Calculated properties

crystal  space group  method  volume [Å³/atom]  experimental value
cubic Cu3Pt  Pm-3m  LDA  12.0  -
tetragonal GaIr2Ta  P4/mmm  PET-OMat-S (machine-learned potential)  15.2  -
trigonal AlCuSe2  P3m1  OFR2  21.5  AlCuSe2 (I-42d): volume = 21.54 Å³/atom (diffraction)
Zr4TiCu  P4/mmm  r²SCAN+SOC  20.3  -
fluorite-type Al2Pt  Fm-3m  LDA  16.7  volume = 17.20 Å³/atom (diffraction)
rhombohedral AlScF6  R-3  PET-MAD-S 1.6 (machine-learned potential)  13.2  -
tetragonal YInSc2N4  P4mm  PET-MAD-S 1.6 (machine-learned potential)  12.6  -
hexagonal AsSCl  P6_3mc  rev-vdW-DF2  22.7  -
NbTi3C4  Cmmm  SCAN+rVV10  10.4  -
orthorhombic HfSe2  Pnma  PBEsol  19.9  -
orthorhombic ordered In0.25Ga0.75Sb0.5As0.5  Pmm2  LDA  26.3  -
monoclinic MgCu2SiSeSTe2  Cm  HSE12+SOC  24.0  -
orthorhombic Al2IrTi  Cmmm  PET-OMat-S (machine-learned potential)  15.1  -
tetragonal ordered Hf0.5Ti1.5MoPt  I4mm  PBEsol  15.9  -
rhombohedral TlNi2Fe2  R-3m  TM  13.0  -
trigonal Ba2H3Br  P-3m1  LDA  20.1  volume = 21.56 Å³/atom (diffraction)